| formula | space group | case | measured | functional | calculated E_gap [eV] |
|---|---|---|---|---|---|
| monoclinic ordered Sc0.4In0.2Al0.4N | C2/m | - | - | HSE06 | 3.0 |
| wurtzite beryllium selenide | - | +3% (11-20) biaxial strain, out-of-plane dimension fixed | unstrained BeSe (F-43m): band gap = 4.0 eV | PBEsol | 3.0 |
| monoclinic yttrium oxide | C2/m | - | Y2O3 (cubic, Ia-3): band gap = 5.6 eV | BLYP+U | 4.3 |
| tetragonal ordered Zr0.5Ti0.5PtSi | P-4m2 | -0.8% (100) biaxial strain | - | LDA | 0.9 |
| monoclinic KAlTe2 | C2/c | - | - | LC-ωPBE | 7.4 |
| orthorhombic InGa2P2Sb | Imm2 | ε = -2.25% along [010], all other strain components zero | - | HSE06 | 1.0 |
| orthorhombic Cu2In | Cmcm | +1% (001) biaxial strain | - | MS-B86bl | 0.0 |
| cubic Ba2ScAsO6 | Fm-3m | - | - | vdW-DF2 | 1.5 |
| 2H-germanium | - | +2.4% (0001) biaxial strain, out-of-plane dimension fixed | - | PBEsol | 0.0 |
| tetragonal Hf2MnRh | P4/mmm | ε = +1.6% along [110], all other strain components zero | - | HSE06 | 0.0 |
| cubic Cs2ZnPbCl6 | Fm-3m | - | - | r2SCAN | 3.0 |
| Sn5GeC4 | Imm2 | - | - | HISS | 0.0 |
| tetragonal Fr5CuO2Po | P4/mmm | uniaxially strained by +0.5% along [110] | - | r2SCAN | 0.4 |
| tetragonal LaRu2B2 | I4/mmm | - | - | HSE06 | 0.0 |
| trigonal LaScNi2Al2 | P-3m1 | - | - | PBEsol | 0.0 |
| Ta2VCo2Ru | C2/m | - | - | WC | 0.0 |
| triclinic SrZrPbO5 | P-1 | - | - | HISS+SOC | 3.5 |
| triclinic AsCl2Br | P1 | pressurized to 2 GPa | - | r2SCAN | 2.6 |
| rhombohedral CdGaSbSe | R3m | - | - | r2SCAN | 0.6 |
| half-Heusler LiMgP | - | - | optical gap = 2.43 eV (taken as a direct gap, at an unstated temperature) | LDA | 1.4 |
| tetragonal ordered Si0.25Ge0.75S2 | I-42m | - | - | HISS+SOC | 2.8 |
| AgTaCl6 | R-3 | +0.75% biaxial strain in the (0001) plane | - | BEEF-vdW | 2.2 |
| trigonal AgLi2LaP2 | P-3m1 | ε = +3% along [0001], all other strain components zero | - | TASK | 1.1 |
| SnZn3Se3Te | P3m1 | - | - | HSE06 | 1.0 |
| AuAg2 | C2/m | - | - | PBEsol | 0.0 |
| rhombohedral barium bismuthate | - | - | - | r2SCAN | 0.4 |
| rhombohedral LaFClI | R3m | - | - | HSE06+D3 | 4.2 |
| A15 V3Au | Pm-3n | -0.8% biaxial strain in the (110) plane | unstrained V3Au (A15, Pm-3n): band gap = 0 eV (a metal, no gap) | HSE06 | 0.0 |
| tetragonal CoNi2Cd3 | P4/mmm | - | - | PBEsol+SOC | 0.0 |
| Cu4PtAl5 | P4/mmm | on the lattice of Ir4PtAl5 | - | HSEsol | 0.0 |
| MnSnAl | P42/mmc | on the lattice of MnGaAl | - | HSE12s | 0.0 |
| orthorhombic ordered Cs0.5K0.25Rb0.25AuSe | Imm2 | uniaxially strained by -2% along [100] | - | HSE06 | 2.6 |